| Formula | Symmetry | Case | Method | Calculated band-gap energy [eV] | measured |
|---|---|---|---|---|---|
| tin selenohypodiphosphate (Sn2P2Se6) | P2_1/c, no. 14 | structure relaxed with r2SCAN+rVV10 | QSGW | 2.24 | band gap 1.73 eV (single crystal) |
| gamma-tungsten(VI) oxide | - | - | PBE0 | 3.43 | band gap 2.8 eV (n-type) |
| zircon-type yttrium arsenate | I4_1/amd, no. 141 | r2SCAN-optimized structure | G₀W₀@r²SCAN | 7.19 | - |
| SbAs | R3m | - | BEEF-vdW | 0.00 | band gap 0 eV (metallic, no gap) |
| Gd3Ga5O12 garnet | - | r2SCAN-optimized structure | HSE06 | 5.17 | band gap 5.7 eV (garnet, 298 K) |
| Li2In2GeS6 | Cc, no. 9 | - | PBE | 2.02 | band gap 3.45 eV (powder) |
| cesium hydroxide (CsOH) | Cmc2_1, no. 36 | - | r²SCANh | 5.37 | - |
| CuHg(SeO3)2 | P2_1/c, no. 14 | - | optB86b-vdW | 0.84 | - |
| cesium silver bismuth chloride double perovskite | Fm-3m, no. 225 | - | rVV10 | 1.70 | band gap 2.8 eV (indirect) |
| chalcopyrite lithium gallium telluride | - | - | LAK | 2.14 | band gap 2.31 eV (chalcopyrite) |
| post-perovskite CaPtO3 | - | - | HSE06 | 3.17 | - |
| aragonite-type lead carbonate | - | - | MS2 | 3.55 | band gap 4.4 eV |
| kesterite-type copper zinc germanium selenide | - | r2SCAN-optimized structure | B3LYP | 1.26 | band gap 1.38 eV (powder, diffuse reflectance) |
| cubic silicon nitride | - | - | AM05 | 3.31 | band gap 4.8 eV (cubic spinel, powder, soft X-ray absorption and emission spectroscopy) |
| marcasite-type osmium diantimonide | - | - | r²SCANh | 0.92 | band gap 0.2 eV |
| SrMgSnSe4 (strontium magnesium tin selenide) | Fdd2, no. 43 | - | BLYP | 1.66 | SrMgSnSe4 (orthorhombic): band gap 1.8 eV |
| Ag3CuS2 (silver copper sulfide) | I4_1/amd, no. 141 | r2SCAN-optimized structure | evGW0 | 1.00 | band gap 1.05 eV (tetragonal, 298 K, direct, approximate value) |
| zinc-blende GaSb | F-43m | - | r²SCAN0 | 1.68 | band gap 0.67 eV (298 K) |
| monteponite (cadmium oxide) | - | - | B3LYP | 1.17 | optical gap 2.1 eV (mostly optical gaps, may exceed electronic gap) |
| aluminum nitride (AlN) | F-43m, no. 216 | - | HSEsol | 4.49 | band gap 5.34 eV (zincblende) |
| orthorhombic gadolinium manganite | - | - | PBE0 | 2.95 | optical gap 1.2 eV (roughly, taken as an indirect gap, at an unstated temperature, from a Tauc plot of absorption, on a sol-gel sample) |
| tungsten tetrachloride (WCl4) | C2/m, no. 12 | - | rVV10 | 0.09 | - |
| Na2SrGeS4 | R3c, no. 161 | - | optB86b-vdW | 2.55 | optical gap 3.8 eV (at an unstated temperature, from the absorption edge) |
| LiAl(PO4)(OH) | P-1 | - | B3LYP | 8.14 | - |